HISS+SOC predicts that LaNiGe [P-6m2] has a volume per atom of 21 Å³ per atom. PBEsol gives Sr2Ca4P3At3 [C2/m, No. 12] a volume per atom of 31 Å³ per atom. r2SCAN+D3(BJ)-ATM predicts that NaIrS2 [P-3m1, No. 164] has a volume per atom of 18 Å³ per atom. GAM predicts that Ba4Sn2SeS7 [P1, No. 1] has a volume per atom of 32 Å³ per atom. r2SCAN predicts that Ga2SeSTe [Cc] has a volume per atom of 28 Å³ per atom. PET-OMAD-S (machine-learned potential) gives BaYAgTe3 [Cmcm, No. 63] a volume per atom of 31 Å³ per atom. Measurements on BaYAgTe3 (Cmcm) find a volume of 31.42 Å³/atom (diffraction). HSEsol gives Ir2PdZn3 [P4/mmm] a volume per atom of 13 Å³ per atom. EAM (force field) predicts that TiAg2 [P6/mmm, No. 191] has a volume per atom of 18 Å³ per atom. LDA gives rhombohedral β-CuCNS a volume per atom of 16 Å³ per atom. In experiments on CuCNS (Pbca), the volume is 16.53 Å³/atom (diffraction). PET-OMat-S (machine-learned potential) predicts that lead(IV) sulfide [Pa-3, No. 205] has a volume per atom of 28 Å³ per atom. CHGNet 0.3.0 (machine-learned potential) predicts that ruthenium diboride [Pmmn, No. 59] (+0.5% biaxial strain in the (010) plane) has a volume per atom of 9 Å³ per atom. In experiments on unstrained RuB2 (Pmmn), the volume is 8.97 Å³/atom (diffraction). LDA predicts that Au2Ga2P2SbAs [P2, No. 3] has a volume per atom of 22 Å³ per atom.